Compound; Space group; Method; Remark; Enthalpy of formation [eV atom⁻¹]; lab value
AlB2-type VB2; P6/mmm; RPA@PBEsol; doubtful: it includes the strain energy of another functional's geometry; -0.72; formation enthalpy -212 kJ/mol (at 298 K, by solute-solvent drop calorimetry)